Computed values

ordered Zn₀.₅Hg₀.₅S in Cm by PBE+D3(BJ) (remark: doubtful: it includes the strain energy of another functional's geometry) → E_form -0.54 eV/atom
GaAlAsSb in R3m by r2SCAN → calculated direct band gap 0.677 eV
Al₂GaAsSb₂ in Imm2, (100) face, film 6.4 angstroms in thickness by PBE+D3(BJ) (remark: doubtful: it includes the strain energy of another functional's geometry) → surface energy σ 0.78 J/m²
PtSb₂ in P3̄m1, (101̄0) face, film 10.4 angstroms in thickness by optB88-vdW → electronic density of states near the Fermi level (within about 0.2 eV) 0.452 states/eV per atom
ZnO in F-43m, Hg substituting for Zn, 1 in 16 by r²SCAN+D4 (remark: doubtful: it includes the strain energy of another functional's geometry) → substitution energy 3.13 eV
Mg₃CdSe₂Te₂ in Cmm2 by PET-OMAD-S+D3(BJ) (machine-learned potential) → G_Hill 10.95 GPa, E_VRH 30.33 GPa, highest zone-center phonon frequency of the computed cell 294.2 cm⁻¹, ν_VRH 0.385, longitudinal wave velocity of the polycrystalline aggregate 3.685 km/s, transverse wave speed cT in a polycrystalline solid 1.595 km/s
Gd₂O₂Se in P3̄m1 by SevenNet-l3i5 (machine-learned potential) → atomic volume 18.3 Å^3/atom [observed: volume = 17.81 Å³/atom (diffraction)]
LuLaO₃ in Pnma, (001) face, film 5.8 angstroms in thickness by PBE → E_vac − E_CBM 2.23 eV